Compound & Symmetry & System & Functional & Volume [Å³ per atom] & observed \\
\hline
rhombohedral HfNCl & #166 & - & r²SCAN+rVV10 & 16.9 & - \\
LiBH4 & Cc & - & r²SCAN & 8.2 & - \\
K2PtP2 & Cmcm & - & r²SCAN & 25.9 & - \\
U3Co3Sb4 & I-43d & - & r²SCAN & 20.6 & - \\
triclinic K$_4$PbO$_4$ & #2 & spin-restricted & GGA-PBE & 21.9 & K4PbO4 (P-1): volume 20.79 Å³/atom (diffraction) \\
cubic KGdPt$_4$ & #216 & - & r²SCAN & 19.0 & - \\
cubic Ti$_2$CO & #227 & - & r²SCAN & 10.0 & - \\
rhombohedral HfNb$_2$N$_2$ & #166 & - & GGA-PBE & 13.0 & - \\
cubic SrPtB & #198 & - & r²SCAN & 18.6 & - \\
Hg3Te2Se & P3112 & - & r²SCAN+rVV10 & 29.3 & - \\
Zr2SnSe6 & P-31m & - & r²SCAN+rVV10 & 26.2 & - \\
cubic V$_2$ReRu & #225 & - & r²SCAN & 13.6 & - \\
monoclinic MgNi$_2$Se$_4$ & #12 & - & r²SCAN+rVV10 & 19.2 & - \\
orthorhombic RbOH·4H$_2$O & #38 & - & r²SCAN+rVV10 & 8.3 & - \\
monoclinic Zn$_2$(NH$_3$)H(BH$_4$)$_2$(NH$_2$) & #8 & - & GGA-PBE & 10.4 & - \\
triclinic Pt$_2$GeSiTe$_2$ & #2 & - & r²SCAN+rVV10 & 20.9 & - \\
L12-ordered Fe$_3$Pt & - & spin-restricted & GGA-PBE & 11.6 & Fe3Pt (Pm-3m): volume 12.97 Å³/atom (diffraction) \\
tetragonal Na$_2$(OH)I & #139 & - & GGA-PBE & 30.3 & - \\
NaHSO4 & P1 & - & r²SCAN & 11.3 & - \\
tetragonal Heusler Mn$_2$RhSn & - & - & GGA-PBE & 15.2 & - \\
anticotunnite Na$_2$S & - & - & HSEsol & 20.8 & Na2S (Fm-3m): volume 23.39 Å³/atom (diffraction) \\
orthorhombic Li$_2$FeN$_2$ & #72 & spin-restricted & r²SCAN+rVV10 & 9.5 & - \\
alpha-MnF$_4$ & - & - & r²SCAN & 12.0 & - \\
orthorhombic La$_3$Ni & #62 & - & GGA-PBE & 30.4 & - \\